Computed values

inverse perovskite InSc₃N by PET-MAD-S 1.6 (machine-learned potential) -> cell volume per atom 18 Å³ per atom; vs experiment: volume 17.60 Å³/atom (diffraction)
cubic perovskite BaNbO3 in Pm-3m, Cl substituting for O, 1 in 24 by r2SCAN -> average distance from the impurity site to the 2 nearest atoms 2.330 Å, change in average atomic volume 3.039 %
MnUBa₂S₆ in Fm3̄m by r2SCANh (remark: doubtful) -> calculated electronic band gap 1.3 eV
Al₄FeV₃Mn₈ in Pm3̄m by PBEsol (remark: doubtful) -> cell volume per atom 12 Å³ per atom